| formula | space group | system | experimental value | method | V/N [A^3/atom] |
|---|---|---|---|---|---|
| Bi$_2$Se (bismuth selenide) | No. 141 | - | - | PET-OMAD-S (machine-learned potential) | 31.2 |
| MnZnO2 | Pmc21 | -2% biaxial strain in the (001) plane | - | PBE | 12.8 |
| PbTiO$_2$S | No. 123 | - | - | PBE | 15.7 |
| half-Heusler HfNiSn | F-43m | -3% uniaxial strain along [111] | unstrained HfNiSn (F-43m): volume 18.77 Å³/atom (diffraction) | LDA | 17.7 |
| intermetallic PdNi$_6$Al | No. 123 | - | - | PET-OMat-S (machine-learned potential) | 11.6 |
| RuSe$_2$ (ruthenium selenide) | No. 58 | - | RuSe2 (Pa-3): volume 17.42 Å³/atom (diffraction) | PBE+D3(BJ) | 18.1 |
| HfZrO4 | P-4m2 | -1.5% biaxial strain in the (001) plane | - | rev-vdW-DF2 | 10.9 |
| tetragonal PbTiO$_3$ | - | - | volume 12.63 Å³/atom (diffraction) | LDA | 12.0 |